First-principles data

r2SCAN+D3(BJ) predicts that AuBiSbF₁₂ in P1 has a volume of 14.5 Å³ per atom.

r2SCAN meta-GGA predicts that Ba₂YInAg₂S₂Se₄ in C2/m has a volume of 25.8 Å³ per atom.

r2SCAN meta-GGA predicts that NbW₂Cu₂Al₄ in C2/m has a volume of 14.6 Å³ per atom.

DFT-LDA predicts that Ca₂RuH₆ in Fm3̄m has a volume of 9.7 Å³ per atom.

r2SCAN+D3(BJ) gives AlGa₃TeSeS₂ in Cm a volume of 24.5 Å³ per atom.

r2SCAN+D4 gives Hg₅Se₃Te₂ in Imm2 a volume of 31.4 Å³ per atom.

DFT (PBEsol) gives Hf₃Zr₃CoAl₂ in P6̄2m a volume of 19.2 Å³ per atom.

r2SCAN meta-GGA predicts that NaSr₃PbB₃N₆ in R3̄m has a volume of 15.3 Å³ per atom.

r2SCAN+D3(BJ) gives ZnVO₃ in Pnma a volume of 9.5 Å³ per atom.

SevenNet-0 (machine-learned potential) gives Cu4Al3GaTe8 in C2 a volume of 28.0 Å³ per atom.

DFT (PBEsol) predicts that CsYbS2 in R-3m has a volume of 27.0 Å³ per atom.

r2SCAN meta-GGA gives V2Ti2O7 in P-1 a volume of 12.0 Å³ per atom.

HSE03 gives CaMg₅AlGa in C2/c a volume of 23.8 Å³ per atom.

DFT (PBEsol) predicts that Al₂W₅ in R3̄m has a volume of 15.4 Å³ per atom.

HSE06 hybrid DFT gives InCdTiCl₆ in P312 a volume of 30.0 Å³ per atom.

PET-OMat-S (machine-learned potential) predicts that hafnium monoxide (HfO) in P6̄2m has a volume of 12.5 Å³ per atom.

MACE-MPA-0 (machine-learned potential) gives UIrSi₃ in I4mm a volume of 16.9 Å³ per atom.

rev-vdW-DF2 gives silicon monosulfide (SiS) in Imma a volume of 23.8 Å³ per atom.

r2SCAN meta-GGA predicts that Zr₅NbFe₃Zn₃ in Cmm2 has a volume of 17.1 Å³ per atom.

PET-OMat-S (machine-learned potential) gives Y₄Co₂Pd in C2/m a volume of 22.0 Å³ per atom.

HSE06 hybrid DFT predicts that HgAlGaTe₂Se₂ in P1 has a volume of 29.6 Å³ per atom.

r2SCAN meta-GGA gives FeCo2 in P-3m1 a volume of 11.3 Å³ per atom.

r2SCAN meta-GGA gives LaY₄Ag in P4/mmm a volume of 31.0 Å³ per atom.

HSE06 hybrid DFT predicts that AgCu₂AsSe₄ in Fmm2 has a volume of 23.0 Å³ per atom.

PET-OMAD-S (machine-learned potential) predicts that Be₈HfZr₃ in Fmmm has a volume of 13.2 Å³ per atom.

PET-OMat-S (machine-learned potential) predicts that Ni3Cu2Al3 in P-1 has a volume of 12.1 Å³ per atom.

PET-OMAD-S (machine-learned potential) gives Zr4AuIn3 in P4/mmm a volume of 20.6 Å³ per atom.

r2SCAN+SOC gives Heusler YAu2In in Fm-3m a volume of 20.9 Å³ per atom. In the lab, it shows a volume of 20.47 Å³/atom (diffraction).

r2SCAN+D3(BJ) predicts that Ga₂SeS in Pm has a volume of 23.0 Å³ per atom.

DFT (PBEsol) gives Ir₂PdGa₃ in P4/mmm a volume of 14.0 Å³ per atom.

MACE-MPA-0 (machine-learned potential) gives BaPtZn in P-6m2 a volume of 26.8 Å³ per atom.

PET-OMat-S (machine-learned potential) gives anticotunnite cesium sulfide a volume of 42.4 Å³ per atom. Experimentally, Cs2S (Pnma) has a volume of 39.93 Å³/atom (diffraction).